Calculated properties

PET-OMat-S (machine-learned potential) predicts that PbGe₃Se₂Te₂ (space group Cm) (remark: without LO-TO splitting) has a highest zone-center phonon frequency of 175 cm⁻¹.

GGA-PBEsol gives Ba₂ScTaO₆ (space group Fm3̄m) (in the Ba₂FeTaO₆ lattice) (remark: without LO-TO splitting) a highest zone-center phonon frequency of 858 cm⁻¹.

SevenNet-l3i5 (machine-learned potential) predicts that TlInZnSiTe₄ (space group I222) (uniaxial [100] strain of +1.5%) (remark: without LO-TO splitting) has a highest zone-center phonon frequency of 326 cm⁻¹.

PET-MAD-S 1.6 (machine-learned potential) predicts that L12 ZrRh₃ (remark: without LO-TO splitting) has a highest zone-center phonon frequency of 210 cm⁻¹.

GFN1-xTB (tight binding) gives cobalt monosilicide (space group Pnma) ((001) biaxial strain, ε = +2.4%) (remark: doubtful: it relaxed to a cell whose proportions differ from the given one's by over 8%; without LO-TO splitting) a highest zone-center phonon frequency of 401 cm⁻¹. In experiments on unstrained CoSi (B20 cubic, P213), the highest zone-centre phonon is 423.4 cm⁻¹ (single crystal, 40 K, inelastic neutron scattering).

HSE06+D3(BJ) predicts that InSbSSe₂ (space group P3m1) (strained +3% in shear between [112̄0] and [11̄00]) (remark: without LO-TO splitting) has a highest zone-center phonon frequency of 247 cm⁻¹.

SevenNet-0+D3(BJ) (machine-learned potential) predicts that KPdO6Br (space group P312) (remark: without LO-TO splitting) has a highest zone-center phonon frequency of 624 cm⁻¹.

LDA gives CsInH4 (space group F-43m) (remark: without LO-TO splitting) a highest zone-center phonon frequency of 1633 cm⁻¹.

GGA-PBEsol predicts that CaLa2Ga3 (space group P4/mmm) (-1.2% uniaxial strain along [001]) (remark: without LO-TO splitting) has a highest zone-center phonon frequency of 181 cm⁻¹.

GGA-PBEsol predicts that T′-La2CuO4 (space group I4/mmm) (-2.25% biaxial strain in the (100) plane) (remark: without LO-TO splitting) has a highest zone-center phonon frequency of 516 cm⁻¹. Measurements on unstrained La2CuO4 (Cmce) find a highest zone-centre phonon of 684 cm⁻¹ (10 K, infrared reflectance with Kramers-Kronig analysis).

GGA-PBEsol gives AlZrZn₂ (space group P4/mmm) (remark: without LO-TO splitting) a highest zone-center phonon frequency of 253 cm⁻¹.

HSE03 gives ZnPd₂Cu (space group Fm3̄m) ((110) biaxial strain, ε = +1.6%) (remark: without LO-TO splitting) a highest zone-center phonon frequency of 207 cm⁻¹.

GGA-PBEsol gives InGa₄AlSb₆ (space group P3m1) (remark: without LO-TO splitting) a highest zone-center phonon frequency of 315 cm⁻¹.

r²SCAN+D3(BJ) gives vulcanite CuTe (space group Pmmn) (+1.5% biaxial strain in the (001) plane) (remark: without LO-TO splitting) a highest zone-center phonon frequency of 199 cm⁻¹.

PET-OMAD-S (machine-learned potential) gives Hg₂Zn₂S₃Te (space group P3m1) (remark: without LO-TO splitting) a highest zone-center phonon frequency of 317 cm⁻¹.

PET-MAD-S 1.6 (machine-learned potential) predicts that Ba2ZnCd3Ge4 (space group C222) (remark: without LO-TO splitting) has a highest zone-center phonon frequency of 200 cm⁻¹.